Simulation summary

Q: What does r2SCAN+SOC give for CsNaIn<sub>2</sub>Br<sub>4</sub> (space group P2/m)?
A: The formation energy per atom is -1.34 eV per atom.

Q: What does HSE06 give for Mg3Hf2TiIr3Ga3 (space group Imm2)?
A: The average bond length from Hf to its 8 closest atoms is 2.773 Å.

Q: What does LDA give for Ru2CuAl3 (space group Cmmm) (remark: without LO-TO splitting)?
A: The top zone-centre optical mode is 406 cm⁻¹.

Q: What does optB88-vdW give for ZrSnPtS<sub>6</sub> (space group P3m1)?
A: The volume is 21.6 Å³/atom.

Q: What does HSE06+BSE give for SrCl<sub>2</sub> (strontium chloride) (space group P-3m1)?
A: The binding energy E<sub>bind</sub> of the lowest momentum-direct exciton is 0.757 eV, the energy of the first bright exciton is 5.710 eV and the n(589 nm) with excitonic effects is 1.791.
Measurements on SrCl2 (Fm-3m) find a refractive index of 1.65 (at 589 nm).

Task: estimate the PBEsol result for zircon-type LuVO4 (space group I41/amd) (at 6 GPa) (remark: without LO-TO splitting).
Answer: top zone-centre optical mode 940 cm⁻¹
As measured, LuVO4 (I41/amd) at ambient pressure has a highest zone-centre phonon of 899 cm⁻¹ (Raman).

Q: What does PBEsol give for MgCd<sub>2</sub>WO<sub>6</sub> (space group R3) ([0001]–[11-20] shear strain: +1.5%)?
A: The strain energy E<sub>s</sub> is 0.532 meV/atom and the shear component of the stress tensor is 0.983 GPa.

Q: What does PBEsol give for Hg<sub>2</sub>SSe (space group P3m1)?
A: The lowest zone-centre optic mode frequency (negative when imaginary) is 21.63 cm⁻¹.

Task: estimate the r2SCAN0 result for BaMo<sub>2</sub>O<sub>4</sub> (space group Imma) (remark: doubtful: it relaxed to a cell whose proportions differ from the given one's by over 8%).
Answer: volume 14.6 Å³/atom

Task: estimate the PBEsol result for CsBaBr<sub>3</sub> (space group R-3c).
Answer: mean electronic dielectric constant ε<sub>∞</sub> 2.856, zero-frequency electronic refractive index (directional average) 1.690 and birefringence n<sub>∥</sub> − n<sub>⊥</sub> relative to the optic axis -0.032

Task: estimate the MS-PBEl result for WCo (space group Pmma).
Answer: formation energy per atom 0.08 eV per atom

Q: What does PBEsol give for Bi<sub>4</sub>As<sub>2</sub>Se<sub>3</sub>S (space group Cm)?
A: The polycrystalline shear modulus in the Voigt-Reuss-Hill approximation is 20.83 GPa, the isotropic Young's modulus in the Voigt–Reuss–Hill (VRH) scheme is 52.97 GPa, the highest phonon frequency at q = 0 for the cell used in the calculation is 264.0 cm⁻¹, the energy of mixing ΔE<sub>mix</sub> (reference states: Bi<sub>2</sub>AsS<sub>2</sub> and Bi<sub>2</sub>AsSe<sub>2</sub>, both in space group C2/m) is 1.590 meV/atom, the ν (Hill average) is 0.271 and the v<sub>L</sub> (polycrystal) is 2.896 km/s.

Q: What does HSE06 give for LaZnSn<sub>2</sub> (space group P4/nmm)?
A: The elastic stiffness coefficient c<sub>33</sub> is 75.40 GPa, the elastic stiffness coefficient c<sub>44</sub> is 39.47 GPa, the ν (Hill average) is 0.240, the v<sub>L</sub> (polycrystal) is 3.915 km/s, the shear sound speed (polycrystalline) is 2.291 km/s and the θ<sub>D</sub> from the mean sound velocity is 255.9 K.

Task: estimate the PBEsol result for Ga<sub>2</sub>Al<sub>2</sub>As<sub>3</sub>Sb (space group C2) ((001) plane strained biaxially by -2%) (remark: without LO-TO splitting).
Answer: top zone-centre optical mode 362 cm⁻¹

Task: estimate the r2SCAN+D3(BJ)-ATM result for orthorhombic lanthanum yttrium oxide (at p = 6 GPa).
Answer: static dielectric constant κ 32.7
Measurements on LaYO3 (Pnma) find a static permittivity of 29 (film, La2O3 and Y2O3 combined 1:1).

Task: estimate the r2SCAN result for Zn<sub>4</sub>InGaO<sub>7</sub> (space group P6<sub>3</sub>/mmc) ((0001) plane strained biaxially by +2.4%).
Answer: static dielectric constant κ 10.8

Q: What does PBEsol give for Nb<sub>4</sub>TaC<sub>2</sub>N<sub>3</sub> (space group P-6m2)?
A: The lowest zone-centre optic mode frequency (negative when imaginary) is 86.99 cm⁻¹, the phonon resistivity ρ<sub>ph</sub> perpendicular to c at T = 300 K is 19.83 micro-ohm cm, the c-axis electron-phonon resistivity at 300 K is 176.0 micro-ohm cm, the electron-phonon coupling strength λ is 0.358 and the conduction-electron mean free path at 300 K is 5.593 nm.

Q: What does PBEsol give for La<sub>2</sub>Ti<sub>2</sub>O<sub>7</sub> (lanthanum dititanate) (space group C2/m)?
A: The zero-frequency electronic refractive index (directional average) is 2.049.

Q: What does vdW-DF give for Ti<sub>2</sub>CN<sub>4</sub> (space group P-3m1)?
A: The formation energy per atom is -1.08 eV per atom.

Q: What does PBEsol give for RuPt2CuAl2 (space group P-4m2)?
A: The bulk modulus B<sub>0</sub> is 166 GPa.

Task: estimate the SCAN+rVV10 result for PtTeI<sub>2</sub> (space group P2<sub>1</sub>/m) (remark: doubtful: it includes the strain energy of another functional's geometry).
Answer: formation energy per atom -0.48 eV per atom

Q: What does HSE03 give for K2BaPtO4 (space group I-4m2)?
A: The volume is 17.5 Å³/atom.

Task: estimate the PET-OMat-S (machine-learned potential) result for Rb<sub>2</sub>MgThSe<sub>4</sub> (space group P2/m).
Answer: bulk modulus B<sub>0</sub> 33 GPa

Q: What does r2SCAN+rVV10 give for InGa2BSb4 (space group R3m)?
A: The near-Fermi-level density of states (DOS, window half-width ≈ 0.2 eV) is 0.060 states/eV per atom.

Q: What does SevenNet-l3i5 (machine-learned potential) give for BeZnGe<sub>2</sub>Bi<sub>4</sub> (space group I-4)?
A: The polycrystalline shear modulus in the Voigt-Reuss-Hill approximation is 8.38 GPa, the isotropic Young's modulus in the Voigt–Reuss–Hill (VRH) scheme is 23.48 GPa, the elastic stiffness coefficient c<sub>11</sub> is 47.27 GPa, the elastic stiffness coefficient c<sub>12</sub> is 35.20 GPa, the elastic stiffness coefficient c<sub>13</sub> is 34.59 GPa and the elastic stiffness coefficient c<sub>33</sub> is 51.14 GPa.

Task: estimate the HSE06+D3 result for ScSeF (space group C2/m) (+2.25% biaxial strain in the (001) plane, other dimensions held) (remark: without LO-TO splitting).
Answer: top zone-centre optical mode 357 cm⁻¹

Q: What does HSE06 give for Ga<sub>2</sub>Al<sub>2</sub>N<sub>3</sub>P (space group Cmm2) ((001) plane strained biaxially by +1%)?
A: The volume is 13.1 Å³/atom.

Q: What does PET-OMAD-S+D3(BJ) (machine-learned potential) give for tetragonal CHN (at p = 3 GPa)?
A: The lowest zone-centre optic mode frequency (negative when imaginary) is 280.6 cm⁻¹.

Q: What does r2SCAN give for M'-lutetium tantalate (space group P2/c) ((100) plane strained biaxially by +2.4%, remaining dimensions unchanged) (remark: without LO-TO splitting)?
A: The top zone-centre optical mode is 808 cm⁻¹.

Task: estimate the PET-OMat-S+D3(BJ) (machine-learned potential) result for AlPS<sub>3</sub>Se (space group P1) ((001) plane strained biaxially by +0.8%).
Answer: volume 22.6 Å³/atom

Q: What does evGW0@r2SCAN give for Zr<sub>3</sub>N<sub>4</sub> (zirconium(IV) nitride) (space group R-3m) ((0001) plane strained biaxially by +0.8%)?
A: The calculated bandgap is 1.61 eV.
As measured, unstrained Zr3N4 (phase not stated) has a band gap of 2.2 eV (approximate value).

Task: estimate the HSE06 result for ZnGeO<sub>3</sub> (zinc metagermanate) (space group Amm2).
Answer: formation energy per atom -1.65 eV per atom